Computed values

| Compound | Space group | Case | measured | Method | Remark | Result |
|---|---|---|---|---|---|---|
| GaAl3O6 | R3 | - | - | DFT-PBE | - | directionally averaged hole effective mass (harmonic mean) 1.786 m_0 |
| SiPBr | Ima2 | - | - | PBE+D3(BJ) | doubtful | directionally averaged hole effective mass (harmonic mean) 0.979 m_0 |
| Sn2GePb5 | P3m1 | +0.75% uniaxial strain along [0001] | - | DFT-PBEsol | - | lattice constant a 4.694 Å; c 31.18 Å; ρ_calc 7.514 g/cc; avg. NN distance r_NN 2.850 Å; smallest first-neighbour distance of germanium 2.753 Å; maximum first-shell bond length around germanium 2.818 Å |
| elpasolite Cs2NaBiF6 | - | - | - | MACE-MPA-0 (machine-learned potential) | without LO-TO splitting | highest-frequency Γ mode without LO–TO splitting 425 1/cm |
| In4As3Sb | Cm | - | - | DFT (LDA) | - | volume per atom 29.3 Å^3/atom |
| CdHg2Te3 | Imm2 | biaxially strained by +1.2% in the (001) plane | - | DFT-PBEsol | - | lattice constant a 4.666 Å; cell length b 13.97 Å; c 6.388 Å; ρ_calc 7.146 g/cc; avg. NN distance r_NN 2.823 Å; smallest first-neighbour distance of cadmium 2.821 Å |
| rock-salt thallium iodide | - | +1% biaxial strain parallel to (001), zero out-of-plane strain | - | WC | - | strain energy per atom 1.522 meV atom⁻¹; average in-plane stress (tensile positive) 0.581 GPa |
| CrBC | P-6m2 | - | - | DFT (r2SCAN) | - | density of states within about 0.2 eV of the Fermi energy 0.639 states/eV per atom; Fermi velocity averaged over the Fermi surface 3.579 10⁵ m/s |
| Sr2TlAsI2 | P-6m2 | - | - | PET-MAD-S 1.6 (machine-learned potential) | - | lowest optical phonon frequency at Γ (imaginary shown as negative) 33.64 1/cm |
| NbP | P-6m2 | -0.75% biaxial strain in the (10-10) plane | unstrained NbP (I41md): band gap 0 eV (a metal, no gap) | DFT-PBEsol | - | calculated E_gap 0.00 eV |
| Rb2LiSbI6 | Fm-3m | - | - | r2SCAN+SOC | doubtful: it includes the strain energy of another functional's geometry | formation energy -1.22 eV per atom |
| LuSbO4 | P21212 | - | - | WC | - | directionally averaged hole effective mass (harmonic mean) 1.587 m_0 |
| wurtzite zinc sulfide | - | biaxially strained by -1.5% in the (0001) plane | unstrained ZnS (2H, P63mc): band gap 3.91 eV (2 K, gap at Gamma) | PW91 | - | calculated minimum direct band gap 2.045 eV |
| body-centered cubic silver | - | - | Ag (Fm-3m): volume 16.87 Å³/atom (diffraction) | DFT-PBEsol | - | volume per atom 16.8 Å^3/atom |
| Ti4Si3Ge | P2/m | uniaxial strain ∥ [001]: +1.6% | - | DFT (LDA) | - | density of states within about 0.2 eV of the Fermi energy 0.526 states/eV per atom |
| Ga3AlN4 | P-43m | -0.5% uniaxial strain along [111] | - | DFT-PBE | - | lowest optical phonon frequency at Γ (imaginary shown as negative) 186.1 1/cm; average high-frequency dielectric constant 5.587; orientationally averaged refractive index in the long-wavelength limit 2.364; birefringence n_∥ − n_⊥ relative to the optic axis -0.008 |
| Rb2SnAs2 | Ibam | - | - | HSE06@PBE | - | calculated minimum direct band gap 1.678 eV |
| Sc2Ge2Te5 | P-3m1 | - | - | DFT (LDA) | - | elastic modulus C13 21.79 GPa; elastic modulus C33 61.80 GPa; elastic modulus C44 19.98 GPa |
| HfZr2N3 | I4/mmm | - | - | DFT-PBEsol | doubtful: it includes the strain energy of another functional's geometry | formation energy -1.94 eV per atom |
| In2Al4NP5 | Cm | uniaxial strain ∥ [100]: +0.75% | - | DFT (r2SCAN) | - | volume per atom 20.2 Å^3/atom |
| TaVS2Se2 | P3m1 | - | - | DFT (LDA) | doubtful: it includes the strain energy of another functional's geometry | formation energy -0.99 eV per atom |
| MgRh6P4 | P-6m2 | - | - | DFT-PBE | - | calculated E_gap 0.00 eV |
| WAlN2 | P3m1 | - | - | AM05 | - | density of states within about 0.2 eV of the Fermi energy 0.664 states/eV per atom; Fermi velocity averaged over the Fermi surface 2.474 10⁵ m/s |
| TiRuFe2O6 | R3 | - | - | MS2 | - | total magnetic moment per atom 0.18 μ_B/atom |
| cubic perovskite lead metastannate | - | - | - | DFT-PBE | without LO-TO splitting | highest-frequency Γ mode without LO–TO splitting 636 1/cm |
| SnGe | P6_3/mmc | - | - | DFT-PBE | doubtful: it includes the strain energy of another functional's geometry | structural energy difference relative to the P-3m1 form 68.71 meV atom⁻¹ |
| hafnium indium carbide MAX phase | - | uniaxial strain ∥ [1-100]: +2.4% | - | SevenNet-0 (machine-learned potential) | - | strain energy per atom 4.433 meV atom⁻¹; uniaxial tensile stress (negative in compression) 3.304 GPa |
| MgZnO2 | P3m1 | - | MgZnO2 (alloy, P63mc): band gap 4.5 eV (film) | GW (G0W0 from PBEsol) | - | calculated E_gap 3.53 eV |
| CuNbO3 | R-3c | uniaxial strain ∥ [11-20]: -1% | - | DFT-PBE | doubtful: the gap is so narrow that the bands may be inverted | directionally averaged hole effective mass (harmonic mean) 2.525 m_0 |
| SnSi2Ge3 | C222_1 | - | - | GFN1-xTB (tight binding) | - | longitudinal sound velocity v_l (polycrystalline) 5.182 km s⁻¹; isotropic aggregate V_S 2.747 km s⁻¹; θ_D from elastic constants 315.0 K |
| Cs2Mn3TiF12 | R-3m | - | - | DFT (r2SCAN) | - | total magnetic moment per atom 0.28 μ_B/atom |
| GeSi2 | Imm2 | - | - | Tersoff (force field) | - | volume per atom 20.8 Å^3/atom |